Computed values

formula	space group	case	theory	remark	result	measured
RuMnCoSi	F4̄3m, cubic	-	WC	-	magnetic moment 1.00 μB per atom	RuMnCoSi (alloy, Fm-3m): saturation moment per atom 0.98 μB (3 K, vibrating sample magnetometry)
NiCu₆Al	R3̄m, rhombohedral	-	LDA	-	density of states within about 0.2 eV of the Fermi energy 0.400 states/eV per atom	-
HfZrSn₂S₈	C2/m, monoclinic	uniaxial [010] strain of -0.5%	MACE-MPA-0+D3(BJ) (machine-learned potential)	-	strain energy Es 0.140 meV atom⁻¹; uniaxial stress σ (positive in tension) -0.392 GPa	-
PdFePt3Ni3	P-4m2	-	RPBE	doubtful: it includes the strain energy of another functional's geometry	formation energy from the elements -0.13 eV per atom	-
Fe₂OF₃	Cmcm, orthorhombic	biaxially strained by -1% in the (001) plane	PBE	not the ground state	magnetic moment 1.50 μB per atom	-
GeSb₂Te₄	-	ultrathin sheet	PBE	doubtful	E_vac − E_VBM 4.58 eV	-
Ag₂ZnSiSe₄	I4̄, tetragonal	-	optB88-vdW	-	V/N 25.1 Å³ per atom	-
TiNb	Pmmn, orthorhombic	-	PBE	-	formation energy from the elements 0.10 eV per atom	-
ScSbSe₂Te	-	ultrathin sheet	PBEsol	doubtful	E_vac − E_VBM 5.97 eV	-
La₃ScO₆	R3̄, rhombohedral	biaxially strained by -1% in the (112̄0) plane	PET-OMAD-S (machine-learned potential)	-	V/N 16.0 Å³ per atom	-
Zr3TiN4	Imma	-	PBEsol	-	formation energy from the elements -1.92 eV per atom	-
Ca3SiGe5	R3	-1.6% biaxial strain in the (0001) plane	PBE+D3(BJ)	-	density of states within about 0.2 eV of the Fermi energy 0.108 states/eV per atom; strain energy Es 4.651 meV atom⁻¹; ⟨σ∥⟩ (tension positive) -2.166 GPa	-
Li₅GaN₂Te	P4/mmm, tetragonal	-	rSCAN	-	calculated minimum vertical band gap 0.837 eV	-
Ge₂As₂Te₅	P3̄m1, trigonal	biaxially strained by +1.2% in the (0001) plane	LDA	without LO-TO splitting	ω_max(Γ) 190 cm⁻¹	-
FePtNi	P3m1, trigonal	-	PET-OMat-S (machine-learned potential)	-	formation energy from the elements -0.07 eV per atom	-
VW₂N₃	R32, rhombohedral	-	SevenNet-l3i5 (machine-learned potential)	without LO-TO splitting	ω_max(Γ) 509 cm⁻¹	-
Hg6SSe5	P3m1	-	Stillinger-Weber (force field)	-	bulk modulus 54 GPa	-
body-centered cubic Pd	-	-	PBE	-	V/N 15.4 Å³ per atom	Pd (Fm-3m): volume 14.75 Å³/atom (diffraction)
YCI	-	ultrathin sheet, uniaxial ΔL/L0 = +3% along the in-plane direction orthogonal to a shortest lattice vector	LDA	-	transverse in-plane strain ε_trans -0.308 %	-
α-LiFeO2-type LiInO₂	-	-	TPSS	-	formation energy from the elements -1.78 eV per atom	-
TiMo₃S₈	P6̄m2, hexagonal	biaxially strained by -1% in the (0001) plane	r2SCAN+D3(BJ)	-	strain along the (0001) plane normal 0.380 %	-
B2 RuAl	Pm-3m	+1.2% biaxial strain in the (001) plane	revTPSS	-	lowest optical phonon frequency at Γ (imaginary shown as negative) 316.1 cm⁻¹	-
LiMg₂Ag	Fm3̄m, cubic	uniaxial [111] strain of +0.75%	PW91	-	density of states within about 0.2 eV of the Fermi energy 0.345 states/eV per atom; average band velocity magnitude at EF 10.30 10⁵ m/s; strain energy Es 0.281 meV atom⁻¹; uniaxial stress σ (positive in tension) 0.682 GPa	-
Sc2SeTe2	-	sheet	PBE	-	EA 4.91 eV	-